{"formula": "Ti3RuOs2", "sg": "P-3m1, #164", "xc": "r2SCAN", "cell volume per atom [Å^3/atom]": 14.5}
{"formula": "TiTaO4", "sg": "P21/c", "xc": "r2SCAN", "cell volume per atom [Å^3/atom]": 11.3}
{"formula": "Rb6PtGe2S8", "sg": "P-1, #2", "xc": "rev-vdW-DF2", "cell volume per atom [Å^3/atom]": 29.9}
{"formula": "KY2CuO4", "sg": "P-3m1, #164", "xc": "r2SCAN+U", "cell volume per atom [Å^3/atom]": 15.7}
{"formula": "Si2O3Br2", "sg": "R3", "xc": "r2SCAN", "cell volume per atom [Å^3/atom]": 21.1}
{"formula": "RbNbSe3", "sg": "P212121, #19", "xc": "r2SCAN+rVV10", "cell volume per atom [Å^3/atom]": 27.6}
{"formula": "Y4NiN3", "sg": "Cmcm", "xc": "r2SCAN", "cell volume per atom [Å^3/atom]": 15.9}
{"formula": "K2(NO3)(N3)", "sg": "Amm2, #38", "xc": "r2SCAN+rVV10", "cell volume per atom [Å^3/atom]": 15.9}
{"formula": "FePdS", "sg": "P21/m, #11", "xc": "r2SCAN", "cell volume per atom [Å^3/atom]": 14.3}
{"formula": "copper iodide (CuI)", "sg": "C2/m, #12", "xc": "r2SCAN+rVV10", "cell volume per atom [Å^3/atom]": 27.5, "measured": "CuI (F-43m): volume = 29.08 Å³/atom (diffraction)"}
{"formula": "Rb3Ca2VMo2O12", "sg": "C2/c, #15", "xc": "r2SCAN", "cell volume per atom [Å^3/atom]": 18.7}
{"formula": "lithium hexafluorostannate (Li2SnF6)", "sg": "P-31m, #162", "xc": "r2SCAN", "cell volume per atom [Å^3/atom]": 10.6}
{"formula": "Li4Ti4Ni5Ge5", "sg": "I-4", "xc": "r2SCAN", "cell volume per atom [Å^3/atom]": 13.3}
{"formula": "LiAlC", "sg": "F-43m, #216", "xc": "r2SCAN", "cell volume per atom [Å^3/atom]": 9.8}
{"formula": "Cs2CuNbTe4", "sg": "C2, #5", "xc": "r2SCAN", "cell volume per atom [Å^3/atom]": 40.8}
{"formula": "lithium disilicate (Li2Si2O5)", "sg": "Ccc2, #37", "xc": "r2SCAN", "cell volume per atom [Å^3/atom]": 11.3, "measured": "volume = 11.23 Å³/atom (293 K, diffraction)"}
{"formula": "CuBe18BSe20", "sg": "I-42m", "xc": "HSE06", "cell volume per atom [Å^3/atom]": 17.1}
{"formula": "Zr2SiSe", "sg": "P63/mmc, #194", "xc": "r2SCAN", "cell volume per atom [Å^3/atom]": 20.6}
{"formula": "α-bismuth niobate", "xc": "r2SCAN", "cell volume per atom [Å^3/atom]": 14.0, "measured": "volume = 13.83 Å³/atom (diffraction)"}
{"formula": "YBiTe3", "sg": "R-3m, #166", "xc": "r2SCAN+rVV10", "cell volume per atom [Å^3/atom]": 35.0}
{"formula": "Co3Ru", "sg": "P-6m2, #187", "xc": "r2SCAN", "cell volume per atom [Å^3/atom]": 11.6}
{"formula": "As2S3", "sg": "C2", "xc": "r2SCAN+rVV10", "cell volume per atom [Å^3/atom]": 24.0, "measured": "As2S3 (P21/c): volume = 23.14 Å³/atom (diffraction)"}
{"formula": "Sr3Eu3Mg2Si4O16", "sg": "P2/c, #13", "xc": "r2SCAN", "cell volume per atom [Å^3/atom]": 12.8}
{"formula": "Tl2ReTcS4", "sg": "R-3", "xc": "r2SCAN+rVV10", "cell volume per atom [Å^3/atom]": 22.7}